- CCl3F3Pb (No. 12): r²SCAN+D3(BJ) calculated smallest direct gap 2.720 eV
- Ga2Al2NP3 (No. 8), +2% biaxial strain parallel to (100), zero out-of-plane strain: TASK calculated smallest direct gap 1.649 eV
- GeSe2 (germanium diselenide) (No. 122): HISS calculated smallest direct gap 3.206 eV [measured: GeSe2 (P21/c): band gap = 2.5 eV (crystalline)]
- Mg2PbZnTe4 (Pm), +1.5% uniaxial strain along [100], other dimensions held: GW (G0W0@PBEsol) calculated smallest direct gap 2.038 eV, median energy of the optical transitions 4.770 eV
- Pb2HgS2I2 (No. 12): DD-r²SCANH calculated smallest direct gap 3.095 eV
- As2Te3 (arsenic tritelluride) (No. 167), keeping the Sb2Te3 lattice: DFT-HSE06 calculated smallest direct gap 0.855 eV [measured: unstrained As2Te3 (C2/m): band gap = 1.0 eV (298 K)]
- Pb6CdTe7 (lead cadmium telluride) (No. 139): DFT-HSE06 calculated smallest direct gap 1.267 eV
- LiAgCrO4 (lithium silver chromium oxide) (No. 82): SCAN0 calculated smallest direct gap 4.119 eV
- Ba2Cu2Cd2S5 (C2/m): PBEsol+D3(BJ) calculated smallest direct gap 1.458 eV [measured: band gap = 2.21 eV (UV-vis diffuse reflectance)]
- Cu3PTe2S2 (Pc): DFT-HSE06 calculated smallest direct gap 1.135 eV
- BaSrLi2Sb2 (P-3m1): DFT-HSE06 calculated smallest direct gap 1.563 eV
- Sc2Si4O11 (No. 2): HSE06+D3 calculated smallest direct gap 6.080 eV
- SnHg2Zn2Se5 (tin mercury zinc selenide) (No. 160): r²SCAN+rVV10 (remark: doubtful: the gap is so narrow that the bands may be crossed or inverted) calculated smallest direct gap 0.128 eV
- C4H6N2S2Sn (Pmmn), at 4 GPa: revM11 calculated smallest direct gap 10.19 eV
- C20H12N4S4 (No. 15): HSE06+D3(BJ) calculated smallest direct gap 1.839 eV
- CdIn4Sb4Se (No. 160): HSEsol calculated smallest direct gap 0.195 eV
- Y3LuC3 (yttrium lutetium carbide) (No. 9), keeping the LuSc3C3 lattice: DFT-r2SCAN (remark: doubtful: the gap is so narrow that the bands may be crossed or inverted) calculated smallest direct gap 0.018 eV
- SnSTe (No. 24): r²SCANh calculated smallest direct gap 1.861 eV
- ZnSe (P42/mnm), +1.5% biaxial strain in the (100) plane: DD-RSH-CAM calculated smallest direct gap 2.790 eV [measured: unstrained ZnSe (cubic, F-43m): band gap = 2.67 eV (300 K)]
- BaCa3S4 (Cmmm): DFT-HSE06 calculated smallest direct gap 3.239 eV
- ordered Mg0.2Hg0.8S (No. 156), P3m1-ordered, unlike-pair fraction 20%: SOGGA11-X calculated smallest direct gap 2.562 eV
- Cd7Se3Te4 (No. 160): DFT-HSE06 calculated smallest direct gap 0.996 eV
- Ga2Al4N3P3 (No. 8), (100) biaxial strain, ε = +2%: mTASK calculated smallest direct gap 1.467 eV
- WOBrCl3 (No. 1): DFT-HSE06 calculated smallest direct gap 2.329 eV